Computed values

Li3MnAgAs2 (lithium manganese silver arsenide) (space group I212121) | DFT (r2SCAN) | atomic volume 17 Å³/atom
VCl3 (vanadium chloride) (space group P-1) | r2SCAN+U+rVV10 | atomic volume 23 Å³/atom; vs measured: VCl3 (R-3): volume = 22.62 Å³/atom (diffraction)
NiAs-type LaI | r2SCAN+rVV10 | atomic volume 33 Å³/atom; vs measured: volume = 32.46 Å³/atom (diffraction)
Sr2Lu6O11 (strontium lutetium oxide) (space group P1) | hybrid DFT (HSE06) | atomic volume 14 Å³/atom